DFT results

formula, symmetry, case, measured, theory, remark, result
VSSe, -, "sheet, two layers, turned 180°, Se over V", -, PBE+D3(BJ), doubtful, vacuum work function 5.49 eV
Zr2Hf2CN3, No. 12, 2 + 2 superlattice, -, r2SCAN, -, cell volume per atom 12.0 Å³ per atom
ordered Sn0.75Si0.125Ge0.125, No. 115, 1 + 1 superlattice, -, MS2, -, DOS within ~0.4 eV of EF 0.065 states/eV per atom
MoS2, -, "sheet, two layers, turned 180°, S over Mo", -, MS2, -, calculated Eg^dir 1.738 eV
PtCoGeSi, No. 99, -, -, PET-OMat-S (machine-learned potential), -, formation energy from the elements -0.33 eV/atom
chalcopyrite AlCuSe2, No. 122, -, volume 21.54 Å³/atom (diffraction), PET-MAD-S 1.6 (machine-learned potential), -, cell volume per atom 21.6 Å³ per atom
ZrSSe, P3m1, -, -, PBE+D3(BJ), -, bulk modulus 38 GPa
YLaBr3Cl3, No. 174, 1 + 1 superlattice, -, PBEsol, -, formation energy from the elements -2.26 eV/atom